Calculated properties

PET-OMAD-S (machine-learned potential) predicts that Rb2SrCd2S4 (C2/m) (+1% biaxial strain in the (001) plane) has a volume per atom of 28 Å³ per atom. HISS gives Co₄NiPdY₆ (I4/mmm) ([100] axis strained uniaxially by +2.4%) a volume per atom of 21 Å³ per atom. r2SCAN gives CuNiO2 (C2/m) (+0.5% biaxial strain in the (001) plane) (remark: doubtful) a volume per atom of 10 Å³ per atom. BEEF-vdW gives HfPtS₆Ti (P3m1) a volume per atom of 22 Å³ per atom. r2SCAN predicts that Al₃As₂N (Cmc2₁) has a volume per atom of 18 Å³ per atom. MACE-MPA-0+D3(BJ) (machine-learned potential) gives CuInS₂ (copper indium sulfide) (C2/m) a volume per atom of 22 Å³ per atom. When CuInS2 (I-42d) is measured, the volume is 21.04 Å³/atom (diffraction). r2SCAN+rVV10 gives CdI₆Pb₂ (C2/m) a volume per atom of 41 Å³ per atom. PBEsol predicts that In2AlGaP2Sb2 (Cm) (-0.8% biaxial strain in the (010) plane) has a volume per atom of 27 Å³ per atom. PET-MAD-S 1.6+D3(BJ) (machine-learned potential) predicts that AsSSi (P-1) ([100] axis strained uniaxially by +2.4%) has a volume per atom of 23 Å³ per atom. LDA predicts that FeNbP (F-43m) has a volume per atom of 14 Å³ per atom. PET-OMat-S (machine-learned potential) gives GaSiTa₆ (Pm-3) a volume per atom of 17 Å³ per atom. PBEsol gives ZnAl2SeTe3 (P1) (-1.5% uniaxial strain along [001]) a volume per atom of 28 Å³ per atom.